Computed values

crystal; space group; case; method; remark; result; experiment
ZrSe3; P21/m; +1.5% uniaxial strain along [100], other dimensions held; GFN1-xTB (tight binding); -; calculated smallest direct gap 0.582 eV; -
HfTi₂N₃ (hafnium titanium nitride); I4/mmm; +2.4% (100) biaxial strain, out-of-plane dimension fixed; DFT (PBEsol); -; "mean distance to the nearest neighbour 2.122 Å; shortest distance from Ti to its first shell of neighbours 2.089 Å; longest distance from Ti to its first shell of neighbours 2.334 Å"; -
ordered In₀.₅Ga₀.₅O; P4mm; -; rev-vdW-DF2; -; volume 16 Å³/atom; -
CoNiSi2; Pmc21; -1.5% biaxial strain in the (010) plane; DFT (PBE); -; calculated band gap 0.0 eV; -
NbW₂Si₆ (niobium tungsten silicide); Fmmm; ε_[001] = +2%, uniaxial; DFT (PBEsol); -; "longest distance from W to its first shell of neighbours 2.680 Å; mean transverse strain -0.232 %"; -
CoPdPt2Ni4; Pmmm; -; DFT (PBEsol); doubtful: it includes the strain energy of another functional's geometry; energy of formation 0.0 eV/atom; -
RuIrSi₂ (ruthenium iridium silicide); P2₁; -; DFT (PBEsol); -; "density 11.15 g/cm³; mean distance to the nearest neighbour 2.450 Å; lattice constant a 4.697 Å; lattice constant b 4.700 Å; lattice constant c 4.716 Å; β of the conventional cell 90.16 °"; -
MoSTe; -; ultrathin sheet, in-plane εxx = εyy = +2%; HSE06@PBE; -; calculated band gap 1.2 eV; -
ordered MoS₀.₂₅Se₁.₇₅; Pm; biaxial ε∥ = -0.75%, (001) plane; DFT-LDA; -; calculated smallest direct gap 1.042 eV; -
lutetium hafnate pyrochlore; -; -; PBE0; -; calculated band gap 4.9 eV; -
intermetallic MnAu₂; I4/mmm; -; DFT (PBEsol); -; net moment 1.3 μB/atom; saturation moment per atom 1.13 μB (tetragonal, in a saturating field, field-induced ferromagnetic state, fields up to 300 kOe, pulsed-field magnetization)
BaSn₂PAs; P4mm; under 3 GPa; r2SCAN meta-GGA; -; "lattice constant a 5.049 Å; lattice constant c 6.207 Å; density 5.044 g/cm³; mean distance to the nearest neighbour 2.729 Å; shortest distance from Ba to its first shell of neighbours 2.984 Å; longest distance from Ba to its first shell of neighbours 3.222 Å"; -
hcp rhenium; -; -; r2SCAN meta-GGA; -; volume 15 Å³/atom; volume 14.71 Å³/atom (diffraction)
WO2; P63/mmc; -; r²SCAN+rVV10; -; hole mass (harmonic mean over directions) 0.447 m_e; -
CsCl-type CsBr; Pm-3m; -1.2% biaxial strain in the (110) plane; HSE06@PBE; -; calculated band gap 5.8 eV; unstrained CsBr (Pm-3m): band gap 7.3 eV
Na2GeO3; Cmc21; +0.75% biaxial strain in the (001) plane; SevenNet-l3i5 (machine-learned potential); -; volume 15 Å³/atom; unstrained Na2GeO3 (Cmc21): volume 13.78 Å³/atom (diffraction)
NbSb2; C2/m; +1.6% biaxial strain in the (010) plane; r2SCAN meta-GGA; -; volume 23 Å³/atom; unstrained NbSb2 (C2/m): volume 22.25 Å³/atom (130 K, diffraction)
aluminum monoxycarbide; P6̄m2; -; HSEsol; -; calculated smallest direct gap 2.756 eV; -
tetradymite-type Sb₂SeTe₂; -; ε = +3.6% along [0001], all other strain components zero; DFT-LDA; without LO-TO splitting; top optical phonon 181 cm-1; unstrained Sb2SeTe2 (rhombohedral tetradymite-type, R-3m): highest zone-centre phonon 168 cm⁻¹ (300 K, polarised micro-Raman)
ordered InTe₀.₂₅Se₀.₂₅S₀.₅; P3m1; -; PBE+D3(BJ); -; calculated smallest direct gap 0.149 eV; -
CdSn₃O₄ (cadmium tin oxide); P4mm; -; optB88-vdW; -; calculated band gap 0.8 eV; -
CuAlTi2O6; R3; -3% uniaxial strain along [1-100]; MACE-MPA-0+D3(BJ) (machine-learned potential); -; volume 10 Å³/atom; -
Al₃Sb₂As; P3m1; -; WC; -; mean electron mass 0.09 m_e; -
intermetallic RuIr; R3̄m; -; r2SCAN meta-GGA; -; "density of states within about 0.2 eV of the Fermi level 0.880 states/eV per atom; mean Fermi velocity 7.134 10⁵ m/s"; -
fresnoite-type V₃Tl₂O₈; -; -; PBE+U; -; net moment 0.1 μB/atom; -
Ti3Fe5; Im-3m; -3% biaxial strain in the (001) plane, other dimensions held; DFT (PBEsol); -; "mean distance to the nearest neighbour 2.451 Å; shortest distance from Fe to its first shell of neighbours 2.451 Å; longest distance from Fe to its first shell of neighbours 2.451 Å"; -
ordered W₀.₅Mo₀.₅Si₂; C2/m; ε = +2% along [100], all other strain components zero; DFT (PBEsol); doubtful: the average over energy may be far from the value at the Fermi level itself, and can even change the other way; density of states within about 0.2 eV of the Fermi level 0.102 states/eV per atom; -
Cs3ZnCl5; I4/mcm; +0.5% uniaxial strain along [100]; DFT (PBEsol); -; "lattice constant c 14.32 Å; density 3.554 g/cm³; mean distance to the nearest neighbour 2.783 Å; shortest distance from Cs to its first shell of neighbours 3.386 Å; longest distance from Cs to its first shell of neighbours 3.788 Å; mean transverse strain -0.148 %"; unstrained Cs3ZnCl5 (I4/mcm): a = 9.242, c = 14.493 Å (292 K, diffraction)
ZrNbSiGe; Pmm2; -; PET-OMAD-S (machine-learned potential); -; lowest optical phonon at the zone centre (negative if imaginary) 55.66 cm⁻¹; -
Cu₂ZnZrS₄ (copper zinc zirconium sulfide); I4̄; -; DFT (PBE); -; calculated band gap 1.1 eV; -
wurtzite AlP; P63mc; -; DFT (PBE); without LO-TO splitting; top optical phonon 426 cm-1; -
InGaAlP₃ (indium gallium aluminum phosphide); P3m1; ε = -2.25% along [11̄00], all other strain components zero; DFT (PBEsol); -; calculated smallest direct gap 0.914 eV; -